When a LuMn2Ge2(100) slab (No. 139) (7.7 Å film) is calculated with HSE06 (remark: doubtful), the WF is 4.54 eV.

We ran MACE-MPA-0 (machine-learned potential) on La6As2SbBiP2 (C2/m) and found that its shear sound speed (polycrystalline) is 2.502 km/s and its Debye temperature derived from elastic moduli is 262.1 K.

We ran HSE06 on Ba2PbSrO4 (Cmmm) and found that its formation energy from the elements is -2.15 eV per atom.

We ran BEEF-vdW on an Au substitutional on Mg (Au_Mg) in MgTi4InC2 (No. 187) (1 in 4) and found that its density of states within about 0.4 eV of the Fermi energy is 0.625 states/eV per atom.

When a PbMn2Cl6(11-20) slab (No. 162) (9.7 Å film) is calculated with LDA, the VBM depth below vacuum is 6.21 eV.

We ran HSE06 on an Al substitutional on Pt (Al_Pt) in NbSnPtS6 (No. 156) (1 in 4) and found that its density of states within about 0.4 eV of the Fermi energy is 0.340 states/eV per atom.

When AmCl3 (No. 176) is calculated with PBEsol+SOC, the net spin moment is 1.41 Bohr magnetons per atom.

We ran LDA on a neutral Br vacancy in a sheet of AgBrCl (36-atom cell) and found that its WF is 6.63 eV.

We ran r²SCAN on Ca2PdAu (No. 65) and found that its volume is 22.5 A^3/atom.

When In2AlGaSSe3 (No. 6) is calculated with PBEsol+D3(BJ), the effective mass of electrons is 0.17 m_0.

We ran PBEsol on a FeRh2Al8(001) slab (No. 71) (5.3 Å film) (remark: not the ground state) and found that its surface energy per unit area is 1.84 J m-2.

When ZrRuCoGa (No. 216) is calculated with r²SCAN, the unit cell dimension a is 6.143 Å.

We ran MS-PBEl on a MgAg8In2(110) slab (No. 12) (8.1 Å film) (remark: doubtful: it includes the strain energy of another functional's geometry) and found that its surface energy per unit area is 0.93 J m-2.

We ran SCAN+rVV10 on Hf3SnSe8 (No. 10) and found that its volume is 25.6 A^3/atom.

When a Se substitutional on N (Se_N) (site 2 of 3) in α-P3N5 (No. 15) (1 in 20) is calculated with PBEsol, the total spin magnetic moment of the cell is 1 μ_B and the max. atomic spin moment m_s is 0.089 μ_B.

When an Ag substitutional on Cu (Ag_Cu) in Heusler HfCu2Al (No. 225) (1 in 16) is calculated with SOGGA, the density of states within about 0.4 eV of the Fermi energy is 0.296 states/eV per atom.

We ran EV93 on a Pr2NBi(100) slab (No. 129) (4.6 Å film) and found that its VBM depth below vacuum is 2.52 eV.

We ran PBEsol on the (010) surface of Fe3B (Pnma) (13.0 Å film) and found that its avg. NN distance r_NN is 2.039 Å, its distance between the top and bottom atomic planes of the slab is 12.20 Å and its minimum nearest-neighbour distance is 2.014 Å.

We ran rev-vdW-DF2 on a Pt substitutional on Hf (Pt_Hf) (12-fold site) in Hf5Te4 (No. 87) (6.67% Pt) and found that its density of states within about 0.4 eV of the Fermi energy is 0.571 states/eV per atom.

We ran PBEsol on a Ba2SrFeO6(100) slab (No. 87) (11.8 Å film) and found that its avg. NN distance r_NN is 2.051 Å, its distance between the top and bottom atomic planes of the slab is 10.93 Å and its minimum nearest-neighbour distance is 1.750 Å.

When a La5YAg4(101) slab (No. 123) (11.0 Å film) is calculated with PBEsol, the surface energy per unit area is 1.07 J m-2.

When a ZnNbF6(11-20) slab (No. 149) (7.5 Å film) is calculated with r²SCAN, the WF is 4.91 eV.

We ran TPSS on an Al2BP2As(11-20) slab (No. 156) (9.2 Å film) and found that its electron affinity (EA) is 4.53 eV.

When a neutral Cu interstitial in Ag7Cu (I4/mmm) (32-atom cell) is calculated with PBEsol, the density of states within about 0.4 eV of the Fermi energy is 0.277 states/eV per atom.

When a neutral S vacancy (site 2 of 2) in SrCu2GeS4 (P3221) (24-atom cell) is calculated with r²SCAN, the mean radial shift ⟨Δr⟩ of the defect's first neighbours (negative if inward) is 0.098 Å and the largest displacement magnitude among host-lattice atoms is 0.429 Å.

When W substituting for Ti (10-fold site) in Ti3Cu4 (I4/mmm) (1 in 15) is calculated with PBEsol, the density of states within about 0.4 eV of the Fermi energy is 0.542 states/eV per atom and the max. atomic spin moment m_s is 0.000 μ_B.

We ran LDA on a Nb3Ge2(100) slab (No. 127) (13.6 Å film) (remark: doubtful: it includes the strain energy of another functional's geometry) and found that its surface energy per unit area is 2.44 J m-2.

When Ti4IrCo (P4/mmm) is calculated with PBEsol+DMFT, the maximum dynamically screened moment of a d shell in the paramagnetic state is 0.295 μ_B, the maximum equal-time d-shell moment is 1.647 μ_B and the quasiparticle mass renormalization is 1.293.

We ran r2SCAN+SOC on a Hf5CN4(100) slab (No. 12) (13.9 Å film) (remark: doubtful: it includes the strain energy of another functional's geometry) and found that its surface energy per unit area is 2.58 J m-2.

When a RhCu3(100) slab (No. 139) (5.5 Å film) is calculated with r²SCAN, the WF is 4.77 eV.

Experimentally, SiO2 (P42/mnm) has a volume of 7.77 Å³/atom (300 K, diffraction). When rutile-type SiO2 is calculated with r²SCAN, the volume is 7.8 A^3/atom.

When Al2In2PAsSb2 (Amm2) is calculated with HSE06, the formation energy from the elements is -0.33 eV per atom.